DFT results

Formula, Space group, System, Theory, Remark, Result, measured
orthorhombic Ta3W13, Amm2, at 2.5 GPa, PET-OMAD-S (machine-learned potential), -, volume 16 Å³/atom, -
ScMnGa, P4/nmm, -, DFT (LDA), -, formation energy from the elements -0.3 eV atom⁻¹, -
rhombohedral CsRuO3, R-3m, -, DFT (r2SCAN), -, density of states within about 0.2 eV of the Fermi energy 0.475 states/eV per atom, -
trigonal U2SbN2, P-3m1, -, SevenNet-0 (machine-learned potential), -, single-crystal elastic constant C44 44.62 GPa; Poisson's ratio (Hill) 0.318; aggregate compressional wave velocity VP 3.765 km s⁻¹; transverse acoustic velocity vT in polycrystalline form 1.944 km s⁻¹; Debye temperature from elastic wave velocities 242.7 K, -
AlB2-type CrB2, -, ε_biax = -1.5% in the (0001) plane, vdW-DF-cx, -, density of states within about 0.2 eV of the Fermi energy 0.731 states/eV per atom; average electron speed at the Fermi level 2.937 10⁵ m/s; spin polarisation near the Fermi level 47.66 %; highest spin moment of any atom 0.735 Bohr magnetons, "CrB2 (P6/mmm): ordered moment = 0.5 μB (for Cr, in a cycloidal order, by neutron scattering, on a very thin sample)"
cubic Mg6MnO8, Fm-3m, "+1% strain along [001], no Poisson relaxation", DFT (LDA), -, net magnetization 0.2 μB per atom, -
tetragonal ordered AlP0.5Sb0.5, I-42d, "-2.4% strain along [100], no Poisson relaxation", M06-2X, -, calculated min. direct gap 3.746 eV, -
Ca2Nb2O7, C2/m, -, MS0, doubtful, me* 2.57 m_e, -
Ca2TeSe2, I4/mmm, on the lattice of Ba2TeSe2, hybrid DFT (HSE06), -, photon energy at which the absorption coefficient reaches 10 μm⁻¹ 2.898 eV; power reflection coefficient at 589 nm 22.33 %; n(589 nm) 2.792; extinction coefficient at 589 nm 0.029; n(193 nm) 1.662; extinction coefficient at 193 nm 1.526, -
monoclinic Si7C, Pm, "(100) plane strained biaxially by +3%, remaining dimensions unchanged", DFT (r2SCAN), -, density of states within about 0.2 eV of the Fermi energy 0.048 states/eV per atom; elastic strain energy 25.05 meV per atom; mean in-plane stress (negative in compression) 7.266 GPa, -
orthorhombic Zr3Mo13, Amm2, -, PET-MAD-S 1.6 (machine-learned potential), -, G_Hill 70.19 GPa; Young's modulus (Voigt–Reuss–Hill average) 183.9 GPa; Poisson's ratio (Hill) 0.310; aggregate compressional wave velocity VP 5.190 km s⁻¹; transverse acoustic velocity vT in polycrystalline form 2.724 km s⁻¹; Debye temperature from elastic wave velocities 354.9 K, -
trigonal Mo3S4Te2, P3m1, -, SCAN+rVV10, -, formation energy from the elements -0.7 eV atom⁻¹, -
Hf2Cr2AlC3, P63/mmc, -, EV93, -, calculated band gap 0.0 eV, -
rhombohedral MnGeTe3, R-3, treated as non-magnetic, hybrid DFT (HSE06), -, calculated band gap 0.0 eV, -
tetragonal La2CuAu3Sn4, P-4m2, -, MACE-MPA-0 (machine-learned potential), -, formation energy from the elements -0.6 eV atom⁻¹, -
orthorhombic Ag2CuSnTe4, Ama2, -, PET-OMat-S (machine-learned potential), -, G_Hill 10.27 GPa; Young's modulus (Voigt–Reuss–Hill average) 28.43 GPa; maximum phonon frequency at Γ (simulation cell) 167.1 1/cm; E − E(I-42m ordering) 0.714 meV per atom; Poisson's ratio (Hill) 0.385; aggregate compressional wave velocity VP 3.034 km s⁻¹, -